Simulation summary

We ran r²SCAN on Hf4Co7Ge6 in Im-3m and found that its average volume per atom is 14.0 Å3/atom.

We ran r²SCAN on Ca2Pd2Pb in Immm (no spin) and found that its average volume per atom is 23.5 Å3/atom.

We ran r²SCAN on Zr7SiO16 in P1 and found that its average volume per atom is 11.4 Å3/atom.

We ran r²SCAN on intermetallic FeAlSn in I4mm, #107 and found that its average volume per atom is 15.7 Å3/atom.

When intermetallic Li2PdSn in F-43m, #216 is calculated with r2SCAN+rVV10, the average volume per atom is 15.7 Å3/atom.

When intermetallic Ta2V3Ru in R-3m, #166 is calculated with r2SCAN+rVV10, the average volume per atom is 14.9 Å3/atom.

When barium copper sulfide (BaCu2S2) in P-3m1, #164 is calculated with r²SCAN, the average volume per atom is 20.1 Å3/atom. When BaCu2S2 (Pnma) is measured, the volume is 19.51 Å³/atom (diffraction).

When delta3-MoN is calculated with r²SCAN, the average volume per atom is 10.1 Å3/atom. Experimentally, it has a volume of 10.01 Å³/atom (diffraction).

When Al28Hf14C35Cl in R3, #146 (nonmagnetic calculation) is calculated with r²SCAN, the average volume per atom is 11.8 Å3/atom.

When zirconium nickel arsenide (Zr4Ni3As8) in P-4m2, #115 is calculated with r²SCAN, the average volume per atom is 17.1 Å3/atom.

We ran r2SCAN+rVV10 on intermetallic LiEu2Hg in P4/mmm, #123 and found that its average volume per atom is 29.6 Å3/atom.

When intermetallic Mg2Rh3Sn in Cmmm, #65 is calculated with r²SCAN, the average volume per atom is 15.3 Å3/atom.

When cesium manganese fluoride (Cs2MnF6) in Fm-3m, #225 is calculated with r2SCAN+U, the average volume per atom is 19.9 Å3/atom.

We ran r²SCAN on Ti2VC3 in P-3m1 and found that its average volume per atom is 9.7 Å3/atom.

When CaCu5-type Cu5La is calculated with r²SCAN, the average volume per atom is 15.6 Å3/atom.

When magnesium cadmium zinc telluride (MgCd2ZnTe4) in I-4, #82 is calculated with r2SCAN+rVV10, the average volume per atom is 32.8 Å3/atom.

When intermetallic Y3Ni6Pb5 in Immm, #71 is calculated with r²SCAN, the average volume per atom is 19.4 Å3/atom.

When terbium rhodium boride (TbRh3B2) in P6/mmm, #191 is calculated with r²SCAN, the average volume per atom is 13.1 Å3/atom.

We ran r2SCAN+rVV10 on pyrochlore Ta2Pb2O7 and found that its average volume per atom is 13.9 Å3/atom.

We ran r2SCAN+rVV10 on PrCd2Sn in P4/mmm and found that its average volume per atom is 25.0 Å3/atom.

When RbInTe in Pnma is calculated with rev-vdW-DF2, the average volume per atom is 39.4 Å3/atom.

We ran r²SCAN on gadolinium indium germanide (Gd2InGe2) in P4/mbm, #127 and found that its average volume per atom is 23.3 Å3/atom. In the lab, it shows a volume of 22.78 Å³/atom (120 K, diffraction).

We ran PBEsol on Nb3Sb in Pm-3n and found that its average volume per atom is 18.0 Å3/atom. Measurements on it find a volume of 18.19 Å³/atom (diffraction).

We ran r²SCAN on hafnium copper germanide (Hf4CuGe4) in C2/m, #12 and found that its average volume per atom is 17.4 Å3/atom.